Q: What does DFT (PBEsol) give for the (100) surface plane of orthorhombic ordered W0.5Mo0.5 (space group Cmmm) (slab thickness = 7.9 Å)?
A: The γ_surf is 4.03 J m-2.

Q: What does DFT (PBEsol) give for tetragonal Si3CGe2 (space group I-4m2)?
A: The V/N is 17.1 Å³/atom.

Task: estimate the r2SCAN meta-GGA result for a Sb-on-Si substitution (site 4 of 7) in monoclinic SnSi7C6Ge2 (space group Pm) (1 in every 14 substituted).
Answer: density of states N(E) averaged over approximately E_F ± 0.4 eV 0.142 states/eV per atom

Q: What does DFT (PBEsol) give for Cu2Sb-type manganese aluminum germanide?
A: The net spin moment is 0.61 μB/atom.
Experiment gives it a saturation moment per atom of 0.567 μB (Cu2Sb type).

Task: estimate the HSE06 hybrid DFT result for the neutral F interstitial in hexagonal Ca6MnN5 (space group P63/mcm) (24-atom supercell) (remark: doubtful).
Answer: calculated largest gap near E_F 1.788 eV

Q: What does HSE06@PBE give for the (001) surface plane of open-framework elemental silicon (Si24) (H-terminated 19.1 Å slab)?
A: The calculated minimum vertical band gap is 1.162 eV.
Experiment gives bulk Si (Cmcm) a smallest direct gap of 1.51 eV (single crystal, optical absorption).

Q: What does DFT (PBEsol) give for the (11-20) surface plane of trigonal Cu2AsBr (space group P3m1) (slab thickness = 8.9 Å)?
A: The workfunction is 4.98 eV.

Q: What does DFT (PBE) give for a neutral As vacancy in monoclinic Al3As2Sb (space group Cm) (30-atom cell, chemical potentials of the pure elements)?
A: The defect formation enthalpy ΔH_f is 3.89 eV.

Task: estimate the r2SCAN meta-GGA result for a Pb-on-Ga substitution in hexagonal ThGa2 (space group P6/mmm) (doped at 1 in 16, biaxially strained by -0.75% in the (0001) plane).
Answer: substitution energy E_sub 1.89 eV

Task: estimate the r2SCAN meta-GGA result for tetragonal SnGe2N4 (space group I-42d).
Answer: static relative permittivity 14.3

Task: estimate the DFT (PBEsol) result for orthorhombic Cd2ZnTe3 (space group Cmc21).
Answer: calculated bandgap energy 0.77 eV

Task: estimate the PBEsol+D3(BJ) result for a neutral Al-on-P antisite in trigonal GaAl2PAs2 (space group P3m1) (24-atom cell, chemical potentials of the pure elements) (remark: doubtful: it includes the strain energy of another functional's geometry).
Answer: defect formation enthalpy ΔH_f 3.52 eV